Simulation summary

Within DFT (LDA), tetragonal Co3 Sc2 Zr1 [P4/mmm] (remark: doubtful) is found to have a ΔEf of -0.40 eV/atom.
orthorhombic Mg2 Mn1 Se3 [Imm2] (spins up-up-down) was studied in DFT-PBEsol, where its net spin moment equals 0.28 μB per atom.
Within sX-LDA, trigonal Cd8 S5 Se2 Te1 [P3m1] is found to have a calculated band gap of 0.25 eV.
Within DFT (LDA), Nb2RuCo3 [R-3m] is found to have an electronic DOS in a window of about ±0.2 eV centered on the Fermi energy of 1.507 states/eV per atom.
Within DFT (r2SCAN), trigonal Au1 Co3 Sn2 [P-3m1] (no spin) (remark: doubtful: it includes the strain energy of another functional's geometry) is found to have a total energy with respect to the ferromagnetically initialised solution of 145.9 meV per Co atom.
Within r2SCAN+D3(BJ), triclinic C8H6O4S2W [P-1] (at 2 GPa) (remark: doubtful: the cell isn't fully relaxed) is found to have a mean atomic volume of 11.5 Å^3/atom. In the lab, C8H6O4S2W (P-1) at ambient pressure shows a volume of 13.60 Å³/atom (100 K, diffraction).
trigonal Co1 In3 Ir2 [P-3m1] was studied in PBEsol+DMFT, where its maximum PM-phase persistent d-shell moment equals 0.804 Bohr magnetons, its largest instantaneous d-electron local moment equals 1.520 Bohr magnetons and its quasiparticle mass enhancement equals 2.209.
Within hybrid DFT (HSE06), tetragonal Al2 Ba2 O5 [P4/mmm] (at 20 GPa) is found to have a unit-cell parameter a of 3.696 Å, a lattice parameter c of 7.794 Å, a theoretical density of 6.373 g/cm^3 and an average nearest-neighbor distance ⟨dNN⟩ of 1.999 Å.